Computed values

DFT-PBEsol run on AuCu₃Sn₄ (space group P-3m1, No. 164), (10-10) facet, 3.6 Å thick finished: calculated energy gap = 0.00 eV
GW (G0W0@PBE) run on antifluorite Li₂Se finished: calculated energy gap = 4.36 eV
HSE06@PBE run on S (space group P3₁21, No. 152) finished: calculated energy gap = 2.74 eV [measured: S (orthorhombic, Fddd): band gap = 2.6 eV]
r2SCAN+rVV10 run on rhombohedral Sb₂Se₃, 2D sheet, 3 monolayers finished: calculated energy gap = 0.26 eV [measured: bulk Sb2Se3 (phase not stated): band gap = 1.2 eV (direct, approximate value)]
HSE06@PBE run on MgCdSi2As4 (space group I-4) finished: calculated energy gap = 1.85 eV
hybrid DFT (HSE06) run on AuCu₃OS (space group R3m, No. 160), (11-20) facet, 9.8 Å thick finished: calculated energy gap = 1.94 eV
DFT-PBE run on Ta₂O₅ (space group Cmmm, No. 65) finished: calculated energy gap = 2.15 eV [measured: Ta2O5 (phase not stated): band gap = 3.9 eV]
hybrid DFT (HSE06) run on EuSrAsI (space group R3m, No. 160) finished: calculated energy gap = 1.03 eV
HSE06@PBE run on BaCdSbF (space group P4/nmm, No. 129) finished: calculated energy gap = 0.86 eV
DFT-PBE run on ordered Cs₀.₅Rb₀.₅SrCl₃ (space group Amm2, No. 38) finished: calculated energy gap = 5.20 eV
HSE06@PBE run on CdSnMoO₆ (space group P312, No. 149), (11-20) facet, 5.3 Å thick finished: calculated energy gap = 4.14 eV
HSE06@PBE run on 3C-GeC finished: calculated energy gap = 2.41 eV
DFT (LDA) run on MgZn₂O₃, (010)-cut slab, ~15 Å thick ({110} of the parent cubic lattice), outermost Zn replaced by Cd finished: calculated energy gap = 0.80 eV
hybrid DFT (HSE06) run on GeSe₂ (space group I-42d, No. 122), (1 1 0) facet, 15.0 Å thick finished: calculated energy gap = 2.34 eV [measured: bulk GeSe2 (amorphous): optical gap = 2.2 eV (optical absorption)]
HSEsol run on KI (space group Pm-3m, No. 221), (1 1 0) facet, 12.3 Å thick finished: calculated energy gap = 3.94 eV [measured: bulk KI (Fm-3m): band gap = 6.17 eV]
HSE06+D3(BJ) run on WMo₂Si₆ (space group C222, No. 21), (0 0 1) facet, 6.6 Å thick finished: calculated energy gap = 0.00 eV
hybrid DFT (HSE06) run on LaMnFeIr2As12 (space group P-1) finished: calculated energy gap = 0.76 eV
HSE06@PBE run on ordered Ba₀.₅Sr₀.₅F₂ (space group P4/nmm, No. 129), (1 0 0) facet, 4.2 Å thick finished: calculated energy gap = 7.70 eV
DFT-PBE run on TiMoRe₂ (space group Fm-3m, No. 225), (1 1 0) facet, 8.8 Å thick finished: calculated energy gap = 0.00 eV
hybrid DFT (HSE06) run on CdCl₂ (space group Pnnm, No. 58), (0 0 1) facet, 7.8 Å thick finished: calculated energy gap = 4.11 eV [measured: bulk CdCl2 (phase not stated): band gap = 6.7 eV (35 K, approximate, onset of interband transition above exciton peak, reflectance)]
HSE06@PBE run on 4H-SiC, (10-10) facet, d_slab = 8.0 Å, hydrogen termination finished: calculated energy gap = 3.77 eV [measured: bulk SiC (4H, P63mc): band gap = 3.1 eV (298 K)]
r2SCANh run on ordered YGa₀.₅Sc₄.₅N₆ (space group C2/m, No. 12) finished: calculated energy gap = 1.23 eV
hybrid DFT (HSE06) run on CuPt-ordered In₀.₅Al₀.₅P (space group R3m, No. 160) finished: calculated energy gap = 2.05 eV [measured: In0.5Al0.5P (alloy, F-43m): smallest direct gap = 2.69 eV (film, 5 K)]
PBE+D3(BJ) run on InSbTe₃ (space group R3m, No. 160), 2D sheet, 1-layer-thick film finished: calculated energy gap = 0.29 eV